{"compound": "Tl4Ca8FeTiNb10O39", "space_group": "P1", "method": "r2SCAN+U", "compression modulus [GPa]": 74}
{"compound": "CaGeO3", "space_group": "R-3", "method": "DFT-r2SCAN", "compression modulus [GPa]": 159, "lab value": "CaGeO3 (orthorhombic perovskite, Pnma): bulk modulus 194 GPa (single crystal, high-pressure single-crystal X-ray diffraction)"}
{"compound": "lithium cadmium vanadium selenide Li3Cd28VSe32", "space_group": "R3m", "method": "r2SCAN+rVV10", "compression modulus [GPa]": 46}
{"compound": "RbCu3Ni4(P2O6F)(P2O7)3", "space_group": "P1", "method": "r2SCAN+U", "compression modulus [GPa]": 86}
{"compound": "lithium magnesium tantalum oxide Li4Mg5Ta2O12", "space_group": "F222", "method": "DFT-r2SCAN", "compression modulus [GPa]": 140}
{"compound": "TlSrVO5", "space_group": "C2/c", "method": "DFT-r2SCAN", "compression modulus [GPa]": 83}
{"compound": "FeNi6Si", "space_group": "Fm-3m", "method": "DFT-r2SCAN", "compression modulus [GPa]": 223}
{"compound": "Mg27Te17Se6S4", "space_group": "F-43m", "method": "r2SCAN+rVV10", "compression modulus [GPa]": 43}
{"compound": "lithium iron oxide Li3FeO4", "space_group": "P2/c", "method": "r2SCAN+U", "compression modulus [GPa]": 103}
{"compound": "Li3Y7Ge2S8", "space_group": "P1", "method": "DFT-r2SCAN", "compression modulus [GPa]": 59}
{"compound": "Nb-Ir compound Nb3Ir5", "space_group": "P4/mmm", "method": "DFT-r2SCAN", "compression modulus [GPa]": 304}
{"compound": "Pd-Cu-Ag compound Pd2CuAg", "space_group": "Fm-3m", "method": "DFT-r2SCAN", "compression modulus [GPa]": 151}
{"compound": "Ba2B2O5", "space_group": "P21/c", "method": "DFT-r2SCAN", "compression modulus [GPa]": 62}
{"compound": "nickel manganese oxide Ni3MnO4", "space_group": "I4/mmm", "method": "r2SCAN+U", "compression modulus [GPa]": 197}
{"compound": "Cs2CaGeCl6", "space_group": "Fm-3m", "method": "DFT-r2SCAN", "compression modulus [GPa]": 29}
{"compound": "Sr2Dy2Cu4Mg2S9", "space_group": "C2/m", "method": "DFT-r2SCAN", "compression modulus [GPa]": 64}
{"compound": "CdInF3", "space_group": "Pnma", "method": "r2SCAN+rVV10", "compression modulus [GPa]": 42}
{"compound": "nickel hafnium sulfide NiHfS2", "space_group": "P3m1", "method": "DFT-r2SCAN", "compression modulus [GPa]": 124}
{"compound": "lithium calcium iron oxide LiCa3FeO6", "space_group": "R-3c", "method": "DFT-r2SCAN", "compression modulus [GPa]": 123}
{"compound": "Ba5Sb2P", "space_group": "C2/c", "method": "r2SCAN+rVV10", "compression modulus [GPa]": 27}
{"compound": "CaSnTeO6", "space_group": "P312", "method": "DFT-r2SCAN", "compression modulus [GPa]": 107}
{"compound": "Zn4Sb2Te3", "space_group": "I41/amd", "method": "r2SCAN+rVV10", "compression modulus [GPa]": 51}
{"compound": "Ni-Ru-Os-Zn compound Ni24Ru3OsZn4", "space_group": "P4/mmm", "method": "DFT-r2SCAN", "compression modulus [GPa]": 205}
{"compound": "Li3Al2SbTe2Br2", "space_group": "I-4m2", "method": "r2SCAN+rVV10", "compression modulus [GPa]": 30}